Calculated properties

[DFT-PBEsol] NiPd2In (space group F-43m): lattice constant a = 6.178 Å, density = 10.88 g/cm³, mean distance to the nearest neighbour = 2.675 Å, shortest distance from Pd to its first shell of neighbours = 2.675 Å, longest distance from Pd to its first shell of neighbours = 2.675 Å
[rev-vdW-DF2] Pb2ZrTiO6 (space group P4mm), -3% biaxial strain in the (100) plane, other dimensions held (remark: doubtful): electron effective mass = 0.44 m_e
[DFT-PBEsol] Fe4Co (space group Fmmm): longest distance from Fe to its first shell of neighbours = 2.425 Å
[Vashishta (force field)] α-cristobalite SiO2 (space group P41212), -1.5% uniaxial strain along [001]: volume = 13.4 Å³/atom [experiment: unstrained SiO2 (P41212): volume 14.27 Å³/atom (diffraction)]